Simulation summary

| compound | space group | case | method | remark | calculated largest gap near EF [eV] | calculated HOMO-LUMO gap [eV] | experiment |
|---|---|---|---|---|---|---|---|
| GeSi7 | Pmma | Si-site Al (Al_Si) (site 4 of 5), substituted fraction x = 1/28 | TM | - | 0.325 | 0.000 | - |
| KO3Ta | C2/m | neutral Li in an interstitial position (Li_i), calculated in a cell of 30 atoms | r2SCAN+rVV10 | - | 4.326 | 0.251 | undoped KO3Ta (Pm-3m): band gap = 3.55 eV (295 K, spectroscopic ellipsometry) |
| Sb4O5Br2 | P21/c | Pb substituting for Sb (4-fold site), 6.25% Pb | HSE06 | doubtful: the cell isn't fully relaxed | 3.229 | 0.000 | undoped Sb4O5Br2 (P21/c): band gap = 3.4 eV (powder, UV-vis absorption edge) |
| alpha-cristobalite GeO2 | - | - | PBE0@PBE | - | 6.133 | 6.133 | GeO2 (rutile, P42/mnm): band gap = 4.6 eV (single crystal, spectroscopic ellipsometry) |